DFT results

vdW-DF2 run on Cs₃Cu₂I in P4/mmm, lattice fixed to that of Cs₃Au₂I finished: Hill shear modulus = 6.04 GPa, VRH Young's modulus = 15.19 GPa, stiffness matrix element C11 = 20.34 GPa, stiffness matrix element C12 = 5.70 GPa, stiffness matrix element C13 = 5.64 GPa
EAM (force field) run on Co4PtPdNi2 in Cmmm, at 10 GPa finished: Hill shear modulus = 65.33 GPa, VRH Young's modulus = 178.9 GPa, Poisson's ratio (Voigt–Reuss–Hill average) = 0.369, polycrystalline longitudinal elastic wave velocity v_l = 5.140 km s⁻¹, transverse sound velocity v_t of the polycrystalline aggregate = 2.341 km s⁻¹, Θ_D (elastic) = 349.1 K
PET-OMat-S (machine-learned potential) run on Lu₃Co₂Zn in P4/mmm finished: Hill shear modulus = 40.03 GPa, VRH Young's modulus = 101.7 GPa, stiffness matrix element C11 = 136.9 GPa, stiffness matrix element C12 = 56.82 GPa, stiffness matrix element C13 = 47.84 GPa, stiffness matrix element C33 = 97.99 GPa
PET-OMat-S (machine-learned potential) run on Sc₃CoZn₂ in P4/mmm finished: Hill shear modulus = 37.23 GPa, VRH Young's modulus = 97.08 GPa, stiffness matrix element C11 = 120.8 GPa, stiffness matrix element C12 = 57.67 GPa, stiffness matrix element C13 = 69.91 GPa, stiffness matrix element C33 = 105.0 GPa
EAM (force field) run on Cu₃Pt₉Al₄ in Amm2 (remark: doubtful: it relaxed to a cell whose proportions differ from the given one's by over 8%) finished: Hill shear modulus = 63.32 GPa, VRH Young's modulus = 173.3 GPa, Poisson's ratio (Voigt–Reuss–Hill average) = 0.368, polycrystalline longitudinal elastic wave velocity v_l = 4.505 km s⁻¹, transverse sound velocity v_t of the polycrystalline aggregate = 2.057 km s⁻¹, Θ_D (elastic) = 284.7 K
MACE-MPA-0+D3(BJ) (machine-learned potential) run on Al2Te2S3 in C2/m finished: Hill shear modulus = 7.04 GPa, VRH Young's modulus = 17.97 GPa, Poisson's ratio (Voigt–Reuss–Hill average) = 0.277
DFT (PBEsol) run on MnCoTiSi₂ in I-4m2 finished: Hill shear modulus = 66.34 GPa, VRH Young's modulus = 177.3 GPa, stiffness matrix element C11 = 241.3 GPa, stiffness matrix element C12 = 148.3 GPa, stiffness matrix element C13 = 142.5 GPa, stiffness matrix element C33 = 274.1 GPa
SevenNet-0 (machine-learned potential) run on Ni₄Sn₃Bi in Cm finished: Hill shear modulus = 28.07 GPa, VRH Young's modulus = 77.05 GPa, Poisson's ratio (Voigt–Reuss–Hill average) = 0.372, polycrystalline longitudinal elastic wave velocity v_l = 3.859 km s⁻¹, transverse sound velocity v_t of the polycrystalline aggregate = 1.741 km s⁻¹, Θ_D (elastic) = 223.3 K
MACE-MPA-0 (machine-learned potential) run on Cr₄CoGaS₈ in F-43m finished: Hill shear modulus = 35.07 GPa, VRH Young's modulus = 88.08 GPa, stiffness matrix element C11 = 101.7 GPa, stiffness matrix element C12 = 39.29 GPa, stiffness matrix element C44 = 37.94 GPa, Poisson's ratio (Voigt–Reuss–Hill average) = 0.256
PET-OMat-S (machine-learned potential) run on MgBe₃S₃Se in Pmm2, lattice fixed to that of CdBe₃S₃Se finished: Hill shear modulus = 43.18 GPa, VRH Young's modulus = 106.5 GPa, Poisson's ratio (Voigt–Reuss–Hill average) = 0.233, polycrystalline longitudinal elastic wave velocity v_l = 6.831 km s⁻¹, transverse sound velocity v_t of the polycrystalline aggregate = 4.030 km s⁻¹, Θ_D (elastic) = 510.3 K
DFT (PBEsol) run on potassium tantalate in Pm-3m finished: Hill shear modulus = 128.8 GPa, VRH Young's modulus = 319.0 GPa, stiffness matrix element C11 = 453.7 GPa, stiffness matrix element C12 = 77.70 GPa, stiffness matrix element C44 = 99.62 GPa [experiment: shear modulus = 124 GPa, Young's modulus = 316 GPa, C11 = 431 GPa (cubic, single crystal, 298 K), C12 = 102.7 GPa (cubic perovskite, single crystal, Brillouin scattering), C44 = 99 GPa (cubic perovskite, single crystal, Brillouin scattering)]
EAM (force field) run on AuPd₄ in I4/mmm finished: Hill shear modulus = 42.94 GPa, VRH Young's modulus = 119.6 GPa, stiffness matrix element C11 = 255.7 GPa, stiffness matrix element C12 = 131.3 GPa, stiffness matrix element C13 = 169.7 GPa, stiffness matrix element C33 = 217.6 GPa
PET-OMat-S (machine-learned potential) run on Pt₃Pd₄Sn in C2/m finished: Hill shear modulus = 41.20 GPa, VRH Young's modulus = 115.0 GPa, Poisson's ratio (Voigt–Reuss–Hill average) = 0.395, polycrystalline longitudinal elastic wave velocity v_l = 4.022 km s⁻¹, transverse sound velocity v_t of the polycrystalline aggregate = 1.674 km s⁻¹, Θ_D (elastic) = 224.0 K
PBEsol+U run on lithium molybdate in Fd-3m finished: Hill shear modulus = 37.79 GPa, VRH Young's modulus = 96.32 GPa, stiffness matrix element C11 = 105.4 GPa, stiffness matrix element C12 = 54.01 GPa, stiffness matrix element C44 = 48.94 GPa
MACE-MPA-0 (machine-learned potential) run on Ba₂PdF₆ in I4/mmm (remark: doubtful: it relaxed to a cell whose proportions differ from the given one's by over 8%) finished: Hill shear modulus = 14.32 GPa, VRH Young's modulus = 39.08 GPa, stiffness matrix element C11 = 103.3 GPa, stiffness matrix element C12 = 26.01 GPa, stiffness matrix element C13 = 37.05 GPa, stiffness matrix element C33 = 49.07 GPa
EAM (force field) run on Ti₅WCo₄ in P4/mmm finished: Hill shear modulus = 47.00 GPa, VRH Young's modulus = 127.1 GPa, stiffness matrix element C11 = 166.8 GPa, stiffness matrix element C12 = 130.4 GPa, stiffness matrix element C13 = 131.8 GPa, stiffness matrix element C33 = 162.8 GPa